Crystal	Space group	System	Method	Remark	Result	experiment
rhombohedral Sb	R-3m	-	DFT (r2SCAN)	-	density of states within about 0.4 eV of the Fermi energy 0.169 states/eV per atom	-
MoSeTe	-	sheet	DFT (r2SCAN)	doubtful	electron affinity χ 3.61 eV	-
CrVP2	Imm2	-	DFT-PBE	-	unit-cell parameter a 3.075 Å; b-axis lattice constant 3.142 Å; lattice constant c 10.58 Å; theoretical density 5.358 g/cm³; mean NN distance 2.352 Å; minimum distance between any two atoms 2.341 Å	-
(10-11)-oriented rhombohedral Al4C3 surface	R-3m	11.5 Å thick	DFT-PBE	-	valence band maximum below the vacuum level 4.28 eV	-
Sb2Te3	R-3m	sheet, 2 layers	PBE+D3(BJ)	-	mean NN distance 3.021 Å; thickness t measured between outermost atomic centres 17.36 Å; mean interlayer distance 9.999 Å	-
(010)-oriented W3GeSi5 surface	Fmm2	6.8 Å thick	optB86b-vdW	-	E_vac − EF 4.51 eV	-
TaC	I4/mmm	neutral O interstitial, under -1.6% of biaxial strain in the (001) plane, 32-atom cell	rSCAN	-	density of states within about 0.4 eV of the Fermi energy 0.278 states/eV per atom	-
Sc2InN3	Immm	-	DFT (r2SCAN)	-	theoretical density 5.746 g/cm³; mean NN distance 2.244 Å; unit-cell parameter a 3.238 Å; b-axis lattice constant 4.568 Å; lattice constant c 9.643 Å; average nearest-neighbor distance around Sc (CN = 6) 2.265 Å	-
(010)-oriented Cd3HgZnTe5 surface	Cm	6.8 Å thick	PBE0@PBE	-	valence band maximum below the vacuum level 5.98 eV	-
(010)-oriented Sc2Pt3Si2 surface	Pbam	4.3 Å thick	DFT-PBE	-	density of states within about 0.2 eV of the Fermi energy 0.658 states/eV per atom	-
(110)-oriented Mn2CuAl surface	Pmmm	8.6 Å thick	DFT-PBEsol	-	magnetic moment per atom 1.46 μ_B/atom	-
BiSbSe2Te	R3m	sheet, 1 layer	revPBE+D3(BJ)	-	electron affinity χ 4.44 eV	-
α-Ga2O3	R-3c	(0001) surface, 9.0 Å film	HSE06@PBE	-	valence band maximum below the vacuum level 8.24 eV	-
AlTaO4	Cmc21	-	DFT-PBE	-	V/N 12.2 A^3/atom	AlTaO4 (C2/m): volume 11.73 Å³/atom (diffraction)
(100)-oriented TiNbGe2Si2 surface	C2	8.5 Å thick	DFT-PBE	-	density of states within about 0.2 eV of the Fermi energy 0.591 states/eV per atom	-
Y2GaN3	R3	-	DFT-PBEsol	-	V/N 15.2 A^3/atom	-
Cs2SnI6 double perovskite	-	-	DFT-PBEsol	-	incompressibility 12 GPa	-
fluorite-type SrCl2	Fm-3m	neutral strontium vacancy (V(Sr)), 24 atoms per supercell	DFT-PBEsol	doubtful: the moment doesn't fit the electron count, so bands are partly filled on this k-mesh	calculated max. energy gap near EF 5.206 eV; calculated energy gap between occupied and unoccupied states 0.000 eV	undoped SrCl2 (Fm-3m): band gap 7.5 eV (Cl K and L2)
CrB4	Immm	V substituting for Cr, 16.7% V	DFT-PBEsol	-	density of states within about 0.4 eV of the Fermi energy 0.169 states/eV per atom	-
Pt5AgCu3Al3	P2/m	neutral copper-on-aluminum antisite (Cu(Al)) (next to 4 Cu and 8 Pt), 24-atom supercell, elemental reference states	PET-MAD-S 1.6 (machine-learned potential)	-	E_form 1.71 eV	-
β-Si3N4	P63/m	Se substituting for N (site 2 of 2), 1 in 16	DFT (LDA)	doubtful: it includes the strain energy of another functional's geometry	substitutional energy 7.44 eV	-
Si2N2O	Cmc21	(010) surface, 8.3 Å film	DFT-PBEsol	-	valence band maximum below the vacuum level 6.59 eV	-
rutile CrO2	P42/mnm	-	MACE-MPA-0 (machine-learned potential)	-	V/N 10.1 A^3/atom	volume 9.50 Å³/atom (diffraction)
GaAl4As5	I-4	-	hybrid DFT (HSE06)	-	calculated band gap Eg 2.13 eV	-
GaAl3O6	R-3	substitutional lead on the gallium site (Pb(Ga)), sublattice concentration 1/4	DFT (r2SCAN)	-	net spin magnetic moment per cell 1 μ_B; maximum spin magnetic moment on a single atom 0.284 μ_B	-
Mo2C	Pbcn	-	WC	-	density of states within about 0.4 eV of the Fermi energy 0.550 states/eV per atom	-
(001)-oriented AgZr2 surface	I4/mmm	6.1 Å thick	DFT-PBE	-	E_vac − EF 3.72 eV	-
WRuN	P4/nmm	-	DFT-PBE	-	calculated band gap Eg 0.00 eV	-
CdCl2	-	isolated sheet	PBEsol+D3	-	electron affinity χ 4.04 eV	-
HfZrO4	Pmmn	-	PBE0@PBE	-	calculated minimum direct band gap 7.024 eV	-
eta-TiNi3	P63/mmc	(0001) surface, 10.3 Å film	PET-OMat-S (machine-learned potential)	-	E_surf 2.07 J/m2	-
Al5P3As2	R3m	neutral phosphorus-on-arsenic antisite (P(As)) (site 2 of 2), 30-atom supercell, elemental reference states	MACE-MPA-0 (machine-learned potential)	-	E_form -0.36 eV	-